At the GGA-PBEsol level, In3PAsSb [Imm2] shows a VRH shear modulus G of 24.87 GPa, a Hill Young's modulus E_H of 64.59 GPa, an isotropic Poisson ratio (VRH) of 0.298, a theoretical Vickers hardness (H_v, empirical model) of 3.756 GPa, a longitudinal sound velocity v_l (polycrystalline) of 4.000 km/s and a shear sound speed (polycrystalline) of 2.144 km/s.
According to LDA, wurtzite BP [P63mc] has a VRH shear modulus G of 168.3 GPa, a Hill Young's modulus E_H of 382.4 GPa, an elastic stiffness c11 of 425.0 GPa, an elastic stiffness c12 of 65.75 GPa and an elastic stiffness c13 of 29.01 GPa. When BP (F-43m) is measured, the shear modulus is 136 GPa and the Young's modulus is 324 GPa.
According to PET-MAD-S 1.6 (machine-learned potential), Cd6S5Se [P3m1] has a VRH shear modulus G of 14.81 GPa, a Hill Young's modulus E_H of 40.99 GPa, an elastic stiffness c11 of 80.26 GPa, an elastic stiffness c12 of 52.16 GPa, an elastic stiffness c13 of 43.59 GPa and an elastic stiffness c33 of 88.61 GPa.
According to GGA-PBEsol, PbGeC2 [P3m1] has a VRH shear modulus G of 88.05 GPa, a Hill Young's modulus E_H of 215.6 GPa, an elastic stiffness c11 of 252.7 GPa, an elastic stiffness c12 of 72.50 GPa, an elastic stiffness c13 of 52.79 GPa and an elastic stiffness c33 of 313.1 GPa.
At the PET-OMat-S (machine-learned potential) level, Pt5RuGeSi5 [Pm] shows a VRH shear modulus G of 49.20 GPa and a Hill Young's modulus E_H of 135.1 GPa.
At the EAM (force field) level, Fe3PdPt3 [R3] shows a VRH shear modulus G of 55.08 GPa, a Hill Young's modulus E_H of 152.8 GPa, an elastic stiffness c11 of 325.9 GPa, an elastic stiffness c12 of 186.8 GPa, an elastic stiffness c13 of 162.7 GPa and an elastic stiffness c33 of 345.8 GPa.
At the PET-MAD-S 1.6 (machine-learned potential) level, BiLi2PF12 [P-1] shows a VRH shear modulus G of 17.31 GPa, a Hill Young's modulus E_H of 39.78 GPa, an isotropic Poisson ratio (VRH) of 0.149, a longitudinal sound velocity v_l (polycrystalline) of 3.193 km/s, a shear sound speed (polycrystalline) of 2.051 km/s and a Debye temperature from elastic constants of 291.7 K.
At the LDA level, CdMgTe2 [I-42d] shows a VRH shear modulus G of 12.00 GPa, a Hill Young's modulus E_H of 33.05 GPa, an elastic stiffness c11 of 53.16 GPa, an elastic stiffness c12 of 40.37 GPa and an elastic stiffness c13 of 40.72 GPa.
According to GGA-PBE, LiO4I [I41/a] has a VRH shear modulus G of 9.73 GPa, a Hill Young's modulus E_H of 23.83 GPa, an elastic stiffness c11 of 49.31 GPa, an elastic stiffness c12 of 27.28 GPa and an elastic stiffness c13 of 11.61 GPa.
According to MACE-MPA-0 (machine-learned potential), normal spinel zinc orthostannate has a VRH shear modulus G of 48.62 GPa, a Hill Young's modulus E_H of 131.9 GPa, an elastic stiffness c11 of 189.6 GPa, an elastic stiffness c12 of 134.1 GPa, an elastic stiffness c44 of 70.81 GPa and an isotropic Poisson ratio (VRH) of 0.356.
According to EAM (force field), AlTaCo6 [P4/mmm] has a VRH shear modulus G of 58.65 GPa, a Hill Young's modulus E_H of 157.6 GPa, an elastic stiffness c11 of 213.8 GPa, an elastic stiffness c12 of 157.3 GPa, an elastic stiffness c13 of 139.5 GPa and an elastic stiffness c33 of 212.8 GPa.
At the PET-OMAD-S (machine-learned potential) level, Zn4SSe2Te [C2/m] shows a VRH shear modulus G of 33.95 GPa, a Hill Young's modulus E_H of 87.31 GPa, an isotropic Poisson ratio (VRH) of 0.286, a longitudinal sound velocity v_l (polycrystalline) of 4.226 km/s, a shear sound speed (polycrystalline) of 2.314 km/s and a Debye temperature from elastic constants of 288.1 K.
At the GGA-PBE level, Ge2SSe [R-3m] shows a VRH shear modulus G of 47.02 GPa, a Hill Young's modulus E_H of 112.1 GPa, an elastic stiffness c11 of 119.5 GPa, an elastic stiffness c12 of 24.74 GPa, an elastic stiffness c13 of 38.13 GPa and an elastic stiffness c33 of 105.2 GPa.
At the PET-OMat-S (machine-learned potential) level, CSi5 [P3m1] shows a VRH shear modulus G of 61.14 GPa, a Hill Young's modulus E_H of 152.1 GPa, an elastic stiffness c11 of 165.5 GPa, an elastic stiffness c12 of 49.71 GPa, an elastic stiffness c13 of 57.24 GPa and an elastic stiffness c33 of 246.9 GPa.
According to GGA-PBE, 3C-SiC [F-43m] has a VRH shear modulus G of 186.9 GPa, a Hill Young's modulus E_H of 433.5 GPa, an elastic stiffness c11 of 383.4 GPa, an elastic stiffness c12 of 126.8 GPa and an elastic stiffness c44 of 240.6 GPa. When it is measured, the shear modulus is 168.3 GPa (β, cubic), the Young's modulus is 420 GPa (β), the C11 is 390 GPa (cubic), the C12 is 142 GPa (β, single crystal, 298 K) and the C44 is 256 GPa (zinc blende (3C, beta), quoted earlier experiment).
According to SevenNet-0 (machine-learned potential), Ni3PtCo2Fe6 [Pm] has a VRH shear modulus G of 52.33 GPa, a Hill Young's modulus E_H of 142.6 GPa, an isotropic Poisson ratio (VRH) of 0.363, a longitudinal sound velocity v_l (polycrystalline) of 5.008 km/s, a shear sound speed (polycrystalline) of 2.324 km/s and a Debye temperature from elastic constants of 342.6 K.
At the SevenNet-l3i5 (machine-learned potential) level, GeSiAs2O [Cc] shows a VRH shear modulus G of 13.24 GPa, a Hill Young's modulus E_H of 29.49 GPa, an isotropic Poisson ratio (VRH) of 0.114, a longitudinal sound velocity v_l (polycrystalline) of 2.685 km/s, a shear sound speed (polycrystalline) of 1.772 km/s and a Debye temperature from elastic constants of 209.3 K.
According to MACE-MPA-0 (machine-learned potential), Lu2SbBi [R-3m] has a VRH shear modulus G of 32.68 GPa, a Hill Young's modulus E_H of 82.61 GPa, an elastic stiffness c11 of 100.2 GPa, an elastic stiffness c12 of 32.50 GPa, an elastic stiffness c13 of 43.39 GPa and an elastic stiffness c33 of 86.00 GPa.
At the MACE-MPA-0 (machine-learned potential) level, rhombohedral barium titanate shows a VRH shear modulus G of 49.02 GPa, a Hill Young's modulus E_H of 126.9 GPa, an elastic stiffness c11 of 230.6 GPa, an elastic stiffness c12 of 66.80 GPa, an elastic stiffness c13 of 30.62 GPa and an elastic stiffness c33 of 212.8 GPa. In the lab, BaTiO3 (P4mm) shows a Young's modulus of 110 GPa (298 K, poled ceramic). In the lab, BaTiO3 (tetragonal, P4mm) shows a shear modulus of 67 GPa (polycrystal, 293 K, isotropic average from single-crystal data).
According to GGA-PBE, cubic PbHfO3 [Pm-3m] has a VRH shear modulus G of 87.45 GPa, a Hill Young's modulus E_H of 223.3 GPa, an elastic stiffness c11 of 321.5 GPa, an elastic stiffness c12 of 89.05 GPa and an elastic stiffness c44 of 72.19 GPa.
At the LDA level, rutile hafnium oxide shows a VRH shear modulus G of 109.1 GPa, a Hill Young's modulus E_H of 284.7 GPa, an elastic stiffness c11 of 298.1 GPa, an elastic stiffness c12 of 217.7 GPa and an elastic stiffness c13 of 168.9 GPa. As measured, HfO2 (P21/c) has a shear modulus of 109.2 GPa (powder, sonic resonance at room temperature). As measured, HfO2 (monoclinic, P21/c) has a Young's modulus of 240 GPa (298 K).
According to SevenNet-0 (machine-learned potential), ZrCa6O8 [Fm-3m] has a VRH shear modulus G of 58.94 GPa, a Hill Young's modulus E_H of 147.3 GPa, an elastic stiffness c11 of 169.8 GPa, an elastic stiffness c12 of 61.98 GPa, an elastic stiffness c44 of 62.54 GPa and an isotropic Poisson ratio (VRH) of 0.249.
According to SevenNet-l3i5 (machine-learned potential), Pb3SnSTe3 [P4/mmm] has a VRH shear modulus G of 20.43 GPa, a Hill Young's modulus E_H of 52.15 GPa, an elastic stiffness c11 of 64.66 GPa, an elastic stiffness c12 of 40.76 GPa, an elastic stiffness c13 of 9.50 GPa and an elastic stiffness c33 of 101.1 GPa.
At the MACE-MPA-0 (machine-learned potential) level, NiReSb [F-43m] shows a VRH shear modulus G of 26.05 GPa, a Hill Young's modulus E_H of 74.21 GPa, an elastic stiffness c11 of 209.9 GPa, an elastic stiffness c12 of 141.5 GPa, an elastic stiffness c44 of 21.68 GPa and an isotropic Poisson ratio (VRH) of 0.425.
At the SevenNet-0 (machine-learned potential) level, CaCl2 (calcium chloride) [Fm-3m] shows a VRH shear modulus G of 10.39 GPa, a Hill Young's modulus E_H of 28.56 GPa, an elastic stiffness c11 of 87.72 GPa, an elastic stiffness c12 of 12.79 GPa, an elastic stiffness c44 of 2.65 GPa and an isotropic Poisson ratio (VRH) of 0.374.
At the MACE-MPA-0 (machine-learned potential) level, Cu3Mg2O5 [I-4m2] shows a VRH shear modulus G of 24.85 GPa, a Hill Young's modulus E_H of 69.60 GPa, an elastic stiffness c11 of 185.6 GPa, an elastic stiffness c12 of 84.43 GPa, an elastic stiffness c13 of 112.3 GPa and an elastic stiffness c33 of 110.9 GPa.
At the PET-OMAD-S (machine-learned potential) level, SnNb2WS8 [C2/m] shows a VRH shear modulus G of 27.66 GPa and a Hill Young's modulus E_H of 69.10 GPa.
At the SevenNet-0 (machine-learned potential) level, purple plague (AuAl2) [Fm-3m] (on the lattice of AuGa2) shows a VRH shear modulus G of 13.91 GPa, a Hill Young's modulus E_H of 39.08 GPa, an elastic stiffness c11 of 79.51 GPa, an elastic stiffness c12 of 63.37 GPa, an elastic stiffness c44 of 20.02 GPa and an isotropic Poisson ratio (VRH) of 0.405.
At the SevenNet-l3i5 (machine-learned potential) level, InS (indium monosulfide) [Fm-3m] (cell parameters taken from InSe) shows a VRH shear modulus G of 13.52 GPa, a Hill Young's modulus E_H of 34.65 GPa, an elastic stiffness c11 of 38.21 GPa, an elastic stiffness c12 of 20.47 GPa, an elastic stiffness c44 of 17.95 GPa and an isotropic Poisson ratio (VRH) of 0.281.
According to PET-MAD-S 1.6 (machine-learned potential), PbSnSi [P3m1] has a VRH shear modulus G of 17.97 GPa, a Hill Young's modulus E_H of 47.41 GPa, an elastic stiffness c11 of 62.03 GPa, an elastic stiffness c12 of 27.15 GPa, an elastic stiffness c13 of 35.04 GPa and an elastic stiffness c33 of 82.17 GPa.
At the PET-OMat-S (machine-learned potential) level, PtNiAl3 [P3m1] shows a VRH shear modulus G of 75.75 GPa, a Hill Young's modulus E_H of 192.5 GPa, an elastic stiffness c11 of 227.4 GPa, an elastic stiffness c12 of 97.71 GPa, an elastic stiffness c13 of 80.85 GPa and an elastic stiffness c33 of 287.9 GPa.
According to PET-OMat-S (machine-learned potential), AlInN2 [P3m1] has a VRH shear modulus G of 73.46 GPa, a Hill Young's modulus E_H of 189.0 GPa, an elastic stiffness c11 of 247.5 GPa, an elastic stiffness c12 of 95.26 GPa, an elastic stiffness c13 of 88.08 GPa and an elastic stiffness c33 of 293.6 GPa.